Calculated properties

[RPBE] NiSi (nickel monosilicide) [Pmmn], in the setting with a < b: a = 3.0454 Å, unit-cell parameter b = 3.3078 Å, lattice parameter c = 4.7445 Å [measured: a = 3.021 Å (synchrotron powder XRD, on the paper's own axes)]
[LDA] nonpolar layered hexagonal AlN in which the layers are held flat and indium substitutes for 16.7% of all cations while occupying only alternate basal layers, fully relaxed Al40In8N48 supercell (remark: not checked against measurements): lattice constant a = 3.347 Å, lattice constant c = 4.290 Å
[LDA] Ca4Ti3O10 in the Ruddlesden-Popper structure, P21/c, fully optimized at zero pressure, axes referred to the Ruddlesden-Popper aristotype, a ≤ b (remark: this method missed its lab check; the Ruddlesden-Popper cell can't hold tilts that may lower it): a = 3.782 Å, unit cell parameter b = 3.782 Å, lattice parameter c = 26.639 Å, formula-unit volume = 190.45 Å³
[LDA] rutile TiO2 with 1 Be substituting for Ti and 1 Be interstitial per 8 formula units, most stable ordering identified (P1), optimized at zero stress, undistorted rutile axes labeled so that a ≤ b (remark: not checked against measurements; the rutile cell is partly reconstructed): a = 4.545 Å, unit cell parameter b = 4.628 Å, lattice parameter c = 2.887 Å, formula-unit volume = 30.36 Å³, greatest deviation of any interaxial angle from 90° = 0.5 °
[r²SCAN] Al3 Cu1 La1 [I4mm]: a = 4.286 Å, lattice parameter c = 10.671 Å
[GGA-PBEsol] AlN with dual cation substitution by Mg (8.33%) and Ti (8.33%) in the layered-hexagonal (h-BN-type) phase, layers held planar, on a wurtzite-phase (0001) template at -3% epitaxial strain, single quasirandom Al40Mg4Ti4N48 supercell (remark: not checked against measurements): lattice constant a = 3.061 Å, lattice constant c = 4.572 Å
[r²SCAN] polar orthorhombic (Pca21) ZrO2 with Mg on 3.12% of the cation sites and compensating vacancies on 1.56% of the O sites, film orientation (001), -2% biaxial strain, Zr31MgO63 simulation cell, one quasi-random structure (remark: not checked against measurements): lattice constant a = 5.171 Å, b-axis lattice parameter = 4.969 Å, lattice constant c = 5.173 Å
[HSE] wurtzite-type GaN with indium substituted on 8.33% of the cation sites, σ = 0, single SQS configuration, Ga44In4N48 (remark: not checked against measurements): lattice constant a = 3.214 Å, lattice constant c = 5.220 Å
[GGA-PBEsol] perovskite-type LaAlO3, (001) film at +3% biaxial strain, space group Imma, pseudocubic axes a ≤ b (remark: not checked against measurements): a = 3.893 Å, unit cell parameter b = 3.893 Å, lattice parameter c = 3.692 Å, formula-unit volume = 55.95 Å³, average bond angle at anions shared by neighboring octahedra = 165.9 °
[r²SCAN+rVV10] w-Zn0.917Ca0.083O with a 180° domain wall on (11-20), armchair inversion domain wall, one random 240-site supercell: a (single domain) = 3.268 Å, c-axis length of the single-domain crystal = 5.219 Å
[r²SCAN] Hf1 Ni2 Si2 [I4/mmm]: a = 3.7226 Å, lattice parameter c = 9.6269 Å
[GGA-PBEsol] GaN with dual cation substitution by Mg (25%) and Nb (12.5%) in the layered-hexagonal (h-BN-type) phase, layers held planar, σ = 0, single SQS configuration, Ga30Mg12Nb6N48 (remark: not checked against measurements): lattice constant a = 3.423 Å, lattice constant c = 4.521 Å
[GGA-PBEsol] layered hexagonal (held flat) AlN with Lu on 16.7% of the cation sites, clamped to the wurtzite phase's (0001) plane at -3% biaxial strain, one quasi-random Al40Lu8N48 cell (remark: not checked against measurements): lattice constant a = 3.118 Å, lattice constant c = 4.805 Å
[r²SCAN+rVV10] perovskite-type SrTiO3, biaxially strained (110) film, ε = 0%, space group R3c, pseudo-cubic frame with a ≤ b (remark: not checked against measurements; its symmetry isn't settled): a = 3.897 Å, unit cell parameter b = 3.897 Å, lattice parameter c = 3.897 Å, formula-unit volume = 59.18 Å³, average bond angle at anions shared by neighboring octahedra = 173.1 °
[LDA] wurtzite AlN with In on 12.5% of the cation sites and Y on 12.5% of the cation sites, stress-free, one quasi-random Al36In6Y6N48 cell (remark: not checked against measurements): lattice constant a = 3.222 Å, lattice constant c = 5.109 Å
[r²SCAN+rVV10] the 180° domain wall on (10-10) in wurtzite Al0.926Zn0.037Hf0.037N, the zigzag inversion boundary IDB*, one random arrangement of 216 sites: a (single domain) = 3.127 Å, c-axis length of the single-domain crystal = 4.998 Å